DFT results

| compound | space group | case | functional | remark | static dielectric constant | experimental value |
|---|---|---|---|---|---|---|
| HfCl4 (hafnium(IV) chloride) | #13 | ε_[100] = +1%, uniaxial | PBE+D3(BJ) | - | 5.6 | - |
| NaLi2H3 | #164 | +2% uniaxial deformation along [11-20], cell otherwise fixed | PBEsol | - | 13.2 | - |
| ScGaAl2N4 | P-42m | at 15 GPa | PBEsol | - | 9.7 | - |
| ScCuS2 | P3m1 | -1.6% uniaxial strain along [0001] | PBEsol | - | 19.7 | - |
| wurtzite BeO | P63mc | +1% uniaxial strain along [11-20] | PBEsol | - | 7.2 | unstrained BeO (P63mc): static permittivity = 7.35 (293 K, dielectric measurement at 2 MHz) |
| B1 rubidium fluoride | - | - | r2SCAN | - | 6.1 | static permittivity = 6.48 (293 K) |
| PbSi5N8 | R-3m | +4.5% biaxial strain in the (0001) plane, other dimensions held | r2SCAN | doubtful | 19.0 | - |
| MgTa2O6 (magnesium ditantalate) | #136 | P = 16 GPa | PBEsol | - | 25.6 | MgTa2O6 (P42/mnm) at ambient pressure: static permittivity = 28 (powder, microwave dielectric measurement) |
| BN (boron nitride) | #216 | P = 4.5 GPa | r2SCAN+D3(BJ) | - | 6.8 | BN (cubic, F-43m) at ambient pressure: static permittivity = 7.1 (300 K, IR reflectivity) |
| 8H-zinc(II) sulfide | - | initialized in form 1 of P63mc | PBE | - | 9.3 | ZnS (zincblende, F-43m): static permittivity = 7.9 (at 400 MHz) |
| Mg3ZnO4 | Pm-3m | -0.8% biaxial strain in the (001) plane | PBE | - | 13.5 | - |
| otavite (cadmium(II) carbonate) | - | - | PBEsol | - | 10.1 | - |
| ordered Hf0.5Zr0.5O2 | #115 | - | PBE | doubtful | 137.8 | Hf0.5Zr0.5O2 (alloy, mixed orthorhombic/tetragonal): static permittivity = 61 (298 K, 10 nm ALD film, oxygen-deficient (0.1 s ozone dose), 1 kHz, zero bias, small-signal capacitance) |
| orthorhombic tridymite (silicon dioxide) | #20 | under biaxial strain of +2.4% in the (001) plane | PBE | - | 3.9 | unstrained SiO2 (amorphous, fused quartz): static permittivity = 3.78 (at 1 kHz) |
| HfSiO4 (hafnium orthosilicate) | #187 | - | PBEsol | - | 3.9 | HfSiO4 (I41/amd): static permittivity = 9.71 (powder, LCR meter at 1 MHz) |
| ordered Ge0.75Si0.25O2 | #148 | under biaxial strain of -1.2% in the (0001) plane | PBEsol | - | 18.8 | - |
| CaFCl | #129 | under biaxial strain of +1.5% in the (001) plane, other dimensions fixed | LDA | - | 10.5 | - |
| YGaAl2N4 | #111 | - | PBEsol | - | 11.2 | - |
| CdAs2O6 (cadmium metaarsenate) | #162 | under biaxial strain of +1% in the (0001) plane | PBEsol | - | 11.5 | - |
| Ti2N2O | #36 | - | PBE | - | 12.0 | - |
| ZrSnS4 | #164 | - | PBE+D3(BJ) | - | 25.2 | - |
| cubic zinc telluride | - | under biaxial strain of +1% in the (001) plane | PBEsol | doubtful | 11.5 | unstrained ZnTe (zincblende, F-43m): static permittivity = 9.7 (300 K) |
| Al3As2Sb | #119 | - | PBE+D3 | doubtful | 12.4 | - |
| cubic cadmium(II) fluoride | - | - | PBEsol | - | 8.5 | static permittivity = 8.33 (fluorite, 298 K) |
| ordered CsBr0.5I0.5 | #123 | under biaxial strain of -1% in the (001) plane | PBE | - | 9.2 | - |
| delafossite CuAlO2 | R-3m | - | LDA | - | 9.3 | static permittivity = 5.5 (single crystal, along c, polarized infrared reflectance) |
| ordered HfSn0.5Ge0.5O4 | #10 | - | PBEsol | - | 19.1 | - |
| MgZnO2 | R-3m | -2.25% uniaxial strain along [0001], other dimensions held | PBEsol | - | 14.7 | - |
| AgScO2 | #141 | - | PBEsol | - | 88.9 | - |
| cubic strontium difluoride | - | - | r2SCAN | - | 6.6 | static permittivity = 6.5 (fluorite, 298 K) |
| ordered GaP0.5As0.5 | #115 | - | PBEsol | doubtful | 14.1 | - |
| phenacite-type germanium(IV) nitride | - | - | PBE | - | 10.3 | Ge3N4 (amorphous): static permittivity = 8 (film, vapor deposited, average over growth temperatures) |